TeSe$_{2}$ (C2, no. 5) was studied in r2SCAN, averaged at 300 K, where its mean hole mass equals 0.39 mₑ. Within DFT-r2SCAN, IrSbS (Pmn2$_{1}$, no. 31) is found to have a volume of 19 Å³/atom. In experiments on IrSbS (Pca21), the volume is 18.23 Å³/atom (diffraction). Ba$_{2}$ZrN$_{2}$Cl$_{2}$ (I4/mmm, no. 139) was studied in r2SCAN, of the electrons alone, where its birefringence equals 0.549 and its refractive index equals 2.404. Within DFT-r2SCAN, wurtzite MgS (P6$_{3}$mc, no. 186) is found to have a formation energy of -1.7 eV/atom. When MgS (rock-salt, Fm-3m) is measured, the formation enthalpy is -351 kJ/mol (298 K). NiRuBe2 (Fm-3m) was studied in DFT-r2SCAN, where its net magnetic moment equals 0.0 μB/atom. Within r2SCAN's bands with HSE06's correction to the gap (with spin-orbit coupling), Cd2SiO4 (Fd-3m) (temperature: 300, carriers: electrons, doping: 19) is found to have a calculated band gap with spin-orbit coupling of 2.87 eV. Within DFT-r2SCAN, NaLuPd$_{6}$O$_{8}$ (Pm$\bar{3}$, no. 200) is found to have a density of 8.46 g/cm³, an energy above competing phases of -20 meV/atom, a cohesive energy of 4.55 eV/atom and a states at Fermi level of 0.14 per eV per atom. SmIr$_{3}$B$_{2}$ (P6/mmm, no. 191) was studied in r2SCAN with the coupling to phonons, where its Sommerfeld coefficient γ in r2SCAN equals 7.72 mJ/(mol K²). Within r2SCAN+rVV10 with independent particles and r2SCAN+rVV10's gap, where absorption reaches 1 per μm, CsHgSbSe3 (Cmcm) (gap: own, wavelength: 2000, thickness: 500) (remark: by direct transitions alone, 0.16 eV above the indirect gap) is found to have a photon energy at which absorption reaches 1 per μm of 0.82 eV. Within phonons alone in r2SCAN, at 300 K, Li2PdAg2 (R-3m) is found to have a mean free path of electrons at 300 K of 29.6 nm. Cs$_{2}$HfI$_{6}$ (P$\bar{3}$m1, no. 164) was studied in r2SCAN+rVV10, where its mean electron effective mass equals 1.92 m_e. Within DFT-r2SCAN, TlGaCl$_{4}$ (I4$_{1}$/a, no. 88) is found to have a net magnetic moment of 0.0 μB/atom.